SmMnCoSi$_2$ [I$\bar{4}$m2, tetragonal] by DFT (PBEsol) -> formation energy -0.70 eV per atom
Al2Se3 [Cc] by hybrid DFT (HSE06) -> formation energy -0.99 eV per atom [experiment: formation enthalpy = -566.8 kJ/mol (powder, 298 K, tabulated standard enthalpy of formation)]
Fe$_2$O$_3$ [Imma, orthorhombic] by r2SCAN+U -> formation energy -1.67 eV per atom [experiment: Fe2O3 (R-3c): formation enthalpy = -825 kJ/mol (dehydrated at 400 C)]
tetragonal SrTiO$_3$ by r2SCANh -> formation energy -3.48 eV per atom [experiment: SrTiO3 (Pm-3m): formation enthalpy = -1671 kJ/mol (298 K, Kubaschewski's thermochemical tables)]
CoSiSb [Pmn2$_1$, orthorhombic] by DFT (r2SCAN) -> formation energy 0.04 eV per atom
U2Cu3Al [P63/mmc] by DFT (r2SCAN) -> formation energy -0.06 eV per atom
Pb$_2$FeVO$_6$ [P4mm, tetragonal] by r2SCAN+U -> formation energy -1.77 eV per atom
Ca$_2$Sc$_2$S$_5$ [C2/m, monoclinic] by DFT (PBE) -> formation energy -2.03 eV per atom